Simulation summary

SrB12Si (#123) by GGA-PBEsol → ΔHf 0.02 eV/atom
TiNiSi (#189) by SevenNet-0 (machine-learned potential) → ΔHf -0.80 eV/atom
Ge2SiN4 (Pm) by GGA-PBE (remark: doubtful: it includes the strain energy of another functional's geometry) → ΔHf -0.37 eV/atom
ordered Ge0.75Si0.25 (#160) by SCAN (remark: doubtful: it includes the strain energy of another functional's geometry) → ΔHf 0.02 eV/atom
CoPd (#166) by PET-OMat-S (machine-learned potential) → ΔHf 0.10 eV/atom
ordered Bi2S1.5Te1.5 (#12) by PBE+D3(BJ) → ΔHf -0.30 eV/atom
MgCaO2 (#31) by r²SCAN+rVV10 (remark: doubtful: it includes the strain energy of another functional's geometry) → ΔHf -2.97 eV/atom
Zr2AgCu3 (#156) by SevenNet-0 (machine-learned potential) → ΔHf 0.20 eV/atom
LuNbO4 (#4) by SevenNet-l3i5 (machine-learned potential) → ΔHf -3.05 eV/atom
GeBi2Te4 (#119) by r²SCAN → ΔHf -0.06 eV/atom [experiment: GeBi2Te4 (R-3m): formation enthalpy -114 kJ/mol]
LaYAl2O6 (#123) by r²SCAN (remark: doubtful: it includes the strain energy of another functional's geometry) → ΔHf -3.63 eV/atom
CsCl-type HfRu by SevenNet-0 (machine-learned potential) → ΔHf -0.79 eV/atom [experiment: formation enthalpy -184 kJ/mol, or -0.951 eV per atom (by calorimetry)]